Q: What does DFT (PBEsol) give for YFe2Ge2 (I4/mmm, No. 139) (+2.25% biaxial strain in the (001) plane) (remark: doubtful)?
A: The magnetic moment is 0.0 μB/atom.

Task: estimate the HSE06 hybrid DFT result for Ba4GeBr10 (I4/m, No. 87) (remark: doubtful).
Answer: hole mass (harmonic mean over directions) 0.972 m_e

Q: What does r2SCAN meta-GGA give for Mg2MoO5 (Cmcm, No. 63)?
A: The electron effective mass is 1.39 m_e.

Task: estimate the HSE06 hybrid DFT result for Y2ZnSnO6 (C2/m, No. 12) (on the lattice of Y2ZnPtO6).
Answer: calculated smallest direct gap 4.715 eV and hole mass (harmonic mean over directions) 0.869 m_e

Q: What does HSE06 hybrid DFT give for zircon-type ScVO4 (I41/amd) (+3% biaxial strain in the (110) plane, other dimensions held)?
A: The calculated band gap is 4.1 eV.
Measurements on unstrained ScVO4 (I41/amd) find an optical gap of 3.49 eV (77 K, lowest band of the luminescence excitation spectrum).

Q: What does r2SCAN meta-GGA give for niobium monoarsenide (I4_1md, No. 109) (-2.25% uniaxial strain along [110])?
A: The lattice constant a is 3.415 Å, the lattice constant c is 11.94 Å, the density is 8.009 g/cm³, the mean distance to the nearest neighbour is 2.589 Å, the shortest distance from As to its first shell of neighbours is 2.589 Å and the longest distance from As to its first shell of neighbours is 2.637 Å.
Measurements on unstrained NbAs (tetragonal NbAs-type, I41md) find a = 3.452, c = 11.673 Å (300 K, powder XRD). Measurements on unstrained NbAs (tetragonal, I41md) find a density of 7.93 g/cm³.

Task: estimate the r²SCAN+D3(BJ) result for C6H4ClNO2 (P1) (at 6 GPa).
Answer: calculated smallest direct gap 3.100 eV

Q: What does DFT-LDA give for niobium(V) iodide (P-1, No. 2) (at 2 GPa)?
A: The hole mass (harmonic mean over directions) is 0.510 m_e.

Task: estimate the r2SCAN meta-GGA result for SrP (C2/m, No. 12).
Answer: density of states within about 0.2 eV of the Fermi level 0.497 states/eV per atom

Q: What does PBEsol+DMFT give for SrCu2PF8 (P-1, No. 2)?
A: The largest lasting moment of a d shell in the paramagnet is 0.009 μB, the largest instantaneous moment of a d shell is 0.236 μB and the mass enhancement of the quasiparticles is 1.001.

Task: estimate the DFT (PBEsol) result for Ti2CrPt (Ama2, No. 40) (remark: not the ground state).
Answer: formation energy -0.5 eV/atom

Q: What does BEEF-vdW give for C2As2F12N2Te4 (P2_1/c, No. 14) (remark: doubtful)?
A: The electron effective mass is 4.74 m_e.